DFT (r2SCAN) run on rhombohedral gold tin antimonide AuSnSb (R3) finished: volume = 25.5 A^3/atom
DFT (r2SCAN) run on hexagonal Sc-Ag-Sn compound ScAgSn (P63mc) finished: volume = 21.5 A^3/atom [observed: ScAgSn (P-62m): volume 20.94 Å³/atom (293 K, diffraction)]
CHGNet 0.3.0 (machine-learned potential) run on orthorhombic ordered PbSe0.4Te0.6 (Immm) finished: volume = 33.4 A^3/atom
hybrid DFT (HSE06) run on Hf2S (P-3m1) finished: volume = 19.3 A^3/atom
PET-OMat-S (machine-learned potential) run on tetragonal Al2Co2RhRuTi2 (P-4m2) finished: volume = 13.3 A^3/atom
optB88-vdW run on orthorhombic ordered Cs0.5Rb0.5AuO (Immm) finished: volume = 24.9 A^3/atom
DFT (PBEsol) run on orthorhombic barium calcium germanide BaCaGe (Pnma) finished: volume = 32.1 A^3/atom
DFT (r2SCAN) run on hexagonal thulium platinum phosphide TmPtP (P-6m2) finished: volume = 19.0 A^3/atom
DFT (r2SCAN) run on Li4Hf3TiRh4Pb4 (P-43m) finished: volume = 16.8 A^3/atom
PET-MAD-S 1.6 (machine-learned potential) run on LaScP2 (R-3m) finished: volume = 22.9 A^3/atom
DFT (r2SCAN) run on Rb3O4F (I4/mmm) finished: volume = 20.2 A^3/atom
DFT (r2SCAN) run on Y2PtIn (P4/mmm) finished: volume = 23.9 A^3/atom